First-principles data

formula	space group	lab value	functional	result
AsSiY2	Cmcm	-	DFT-r2SCAN	ρλ figure of merit along the worst transport axis 55.6 ×10⁻¹⁶ Ω m²
Al3CuSc2	R-3m	-	DFT-r2SCAN	second-order elastic constant C11 201 GPa; second-order elastic constant C12 52.6 GPa; second-order elastic constant C13 46.8 GPa; second-order elastic constant C33 210 GPa; second-order elastic constant C44 66.5 GPa; second-order elastic constant C14 -4.3 GPa
GaPt3Ti	C2/c	-	DFT-r2SCAN	heat of formation -0.84 eV atom⁻¹
NaMnF3	R3c	NaMnF3 (Pnma): volume 12.76 Å³/atom (diffraction)	r2SCAN+U	volume per atom 13.0 A^3/atom
AlFeH6K	P312	-	r2SCAN shifted to the HSE06 gap	direct optical absorption onset E_onset at 1 μm⁻¹ 3.76 eV; calculated absorption onset relative to the band gap 0.21 eV; direct optical absorption onset E_onset at 10 μm⁻¹ 4.13 eV; direct optical absorption coefficient α at λ = 589 nm 0.00 per μm; theoretical maximum power conversion efficiency of a 0.5 μm thick solar cell from direct absorption 0.5 %
NaS4YZr	P2/m	-	DFT-r2SCAN	calculated energy band gap 1.46 eV
B4Mo3V3	Amm2	-	DFT-r2SCAN	Drude plasma frequency 3.91 eV; RMS Fermi velocity 3.57 ×10⁵ m/s; ρ_0λ product 12.8 ×10⁻¹⁶ Ω m²; ω_p,min 3.38 eV; largest principal value of ω_p 4.17 eV; product of resistivity and electron mean free path along the most favourable axis 12.1 ×10⁻¹⁶ Ω m²
C2Ru2Sr	Fddd	-	DFT-r2SCAN	NN Ru–C separation 2.04 angstrom; NN Sr–C separation 2.96 angstrom